Simulation summary

Crystal & Symmetry & System & Method & Remark & Calculated band gap [eV] & measured \\
\hline
wurtzite manganese monoxide & - & - & r2SCAN+SOC & not the ground state & 0.0 & MnO (manganosite, Fm-3m): band gap = 3.6 eV \\
SrBeSi2As4 & I-4 & - & B1WC & - & 0.7 & - \\
Y2TeH4 & R-3m & - & HSE06 & - & 1.8 & - \\
CdHgS$_5$Zn$_3$ & Imm2 & - & DD-RSH-CAM & - & 2.6 & - \\
Ca2Au2PBi & P3m1 & at 4 GPa & PBEsol & - & 0.0 & - \\
O$_8$P$_2$SrTa & C2/m & biaxially strained by -2% in the (001) plane & HSE06 & - & 0.0 & - \\
Sr3S2Se & P-3m1 & - & HISS+SOC & - & 3.4 & - \\
CdMgTe$_2$ & P$\bar{4}$m2 & - & M05 & - & 3.4 & - \\
Cd3Zn3S5Te & P3m1 & - & WC & - & 0.0 & - \\
tin(II) sulfide & P2$_1$/m & - & LAK & - & 0.6 & SnS (orthorhombic, Pnma): band gap = 1.08 eV \\
MgZnO2 & P63mc & at 6 GPa & LDA & - & 1.8 & Mg0.5Zn0.5O (alloy): band gap = 4.5 eV (film, metastable solid solution) \\
diphosphorus trioxide & R3m & - & rev-vdW-DF2 & - & 3.8 & - \\
B4 magnesium selenide & - & +3.6% biaxial strain in (11$\bar{2}$0), no Poisson relaxation & PBEsol & - & 2.2 & unstrained MgSe (zinc blende, F-43m): band gap = 4.05 eV (300 K) \\
K$_2$Li$_2$Se$_4$Ti & C222 & - & AM05 & - & 1.8 & - \\
TmZn$_2$ & Imma & - & r2SCAN & - & 0.0 & - \\
BiSSbSeTe & Cm & - & HSE06+D3(BJ) & - & 0.3 & - \\
Th3P4 & R-3m & - & B1WC & - & 0.4 & Th3P4 (I-43d): band gap = 0.44 eV (experimental value quoted from Schoenes et al.) \\
AuKRbSb & P2$_1$/m & - & HSE06 & - & 1.5 & - \\
Cu$_2$MgSc & Fm$\bar{3}$m & biaxially strained by +2% in the (111) plane & PBEsol & - & 0.0 & - \\
AgAuPdSr & I$\bar{4}$m2 & constrained to the CaPdAuAg lattice & r2SCAN & - & 0.0 & - \\
titanium(IV) sulfide & C2/m & constrained to the ZrS$_2$ lattice & LDA (VWN) & - & 0.2 & unstrained TiS2 (CdI2 type, P-3m1): band gap = 0.3 eV (single crystal) \\
Ti3ZrC4 & P-6m2 & on the lattice of Hf3ZrC4 & HSE06 & - & 0.0 & - \\
BrCsF$_2$ & Pnnm & biaxially strained by +0.5% in the (010) plane & HSE06 & - & 5.2 & - \\
IrMgRuTi & F$\bar{4}$3m & +2% biaxial strain in (111), no Poisson relaxation & HSE06 & - & 0.0 & - \\